First-principles data

SevenNet-l3i5 (machine-learned potential) gives Sn2ZnO2Cl2 in C2/m a formation energy of -1.25 eV per atom. rSCAN predicts that cubic perovskite BaNbO3 in Pm-3m (-0.5% biaxial strain in the (111) plane) has an electronic DOS in a window of about ±0.2 eV centered on the Fermi energy of 0.250 states/eV per atom. PET-OMat-S (machine-learned potential) predicts that Fe6Al2PN in C2/m has a lowest zone-center optical phonon frequency (negative if imaginary) of -111.9 1/cm. GGA-PBEsol gives Re5Sc in C2/m, monoclinic a lowest zone-center optical phonon frequency (negative if imaginary) of 68.24 1/cm. HSE06 gives YGe2 in I41/amd (+2% biaxial strain in the (001) plane) a V/N of 22.3 Å³ per atom. RPA@r2SCAN gives Cu3Au in Pmm2, orthorhombic (remark: doubtful: it includes the strain energy of another functional's geometry) a formation energy of -0.02 eV per atom. In the lab, Cu3Au (Pm-3m) shows a formation enthalpy of -29 kJ/mol (320 K). HSE06 gives Cd3Be2SSe4 in I-4m2, tetragonal ((001) biaxial strain, ε = -1.5%) a computed lowest direct bandgap of 1.944 eV, a strain energy per atom of 2.694 meV per atom and a mean in-plane stress (negative in compression) of -1.163 GPa. MACE-MPA-0 (machine-learned potential) gives CaBa3Ge2O8 in P-3m1, trigonal a V/N of 16.7 Å³ per atom. r²SCAN predicts that U2Cs2O7 in C2/m, monoclinic ((001) biaxial strain, ε = +0.75%) has an εs of 13.4. BEEF-vdW gives ZrHf5C4N2 in C2/m, monoclinic a V/N of 12.4 Å³ per atom. MACE-MPA-0 (machine-learned potential) gives BiGaSe4 in Cmmm, orthorhombic a formation energy of -0.06 eV per atom. PET-OMat-S (machine-learned potential) gives NiMnCoFe3 in P4mm, tetragonal ((001) biaxial strain, ε = +1.6%) a strain energy per atom of 1.974 meV per atom and a mean in-plane stress (negative in compression) of 1.740 GPa. GGA-PBEsol predicts that CuZr in Pm-3m (+3% uniaxial strain along [111]) has a V/N of 17.0 Å³ per atom. GGA-PBEsol gives Ba2YZrO6 in C2/m a V/N of 15.5 Å³ per atom. r2SCAN+rVV10 gives α-PbO2-type SnO2 in Pbcn, orthorhombic a median photon energy of the optical transitions of 9.629 eV. HSEsol predicts that TaO2 in I41/a, tetragonal has a V/N of 11.5 Å³ per atom. In the lab, it shows a volume of 11.31 Å³/atom (diffraction). GFN1-xTB (tight binding) predicts that hexagonal diamond Si in P63/mmc, hexagonal has an arithmetic mean of the Voigt and Reuss shear moduli of 44.64 GPa, an E_Hill of 113.5 GPa, a C11 of 150.4 GPa, a C12 of 53.74 GPa, a C13 of 41.77 GPa and a C33 of 170.9 GPa. In experiments on Si (Fd-3m), the shear modulus is 68.1 GPa (treated as isotropic solid) and the Young's modulus is 179 GPa (single crystal, 298 K, whisker). revTPSS predicts that V2SiGe in Pmmm, orthorhombic has an electronic DOS in a window of about ±0.2 eV centered on the Fermi energy of 0.709 states/eV per atom and an average Fermi velocity of 4.227 10⁵ m/s. r²SCAN predicts that Zn4CdSeTe4 in Cm, monoclinic has a minimum distance from Zn to its nearest neighbors of 2.457 angstrom and a maximum first-shell bond length around zinc of 2.649 angstrom. EAM (force field) predicts that AlPdAg5 in P1, triclinic (at a pressure of 12 GPa) has a V/N of 15.2 Å³ per atom. PET-MAD-S 1.6 (machine-learned potential) gives Ga2In2PAs3 in Cc, monoclinic (P1-ordered, unlike-pair fraction 58%) a V/N of 24.9 Å³ per atom. GGA-PBEsol gives KCu2PO4 in I-42m a formation energy of -1.50 eV per atom. r2SCAN+rVV10 gives WSe2 in P-3m1 (at 8 GPa) a density of 10.22 g/cm³, a ⟨dNN⟩ of 2.522 angstrom and a shortest interatomic distance involving W of 2.522 angstrom. In experiments on WSe2 (2H, P63/mmc) at ambient pressure, the density is 9.4 g/cm³. r²SCAN predicts that V2ZnMg3O8 in R-3m, rhombohedral (under uniaxial strain of -1.2% in the [0001] direction) has a V/N of 10.3 Å³ per atom.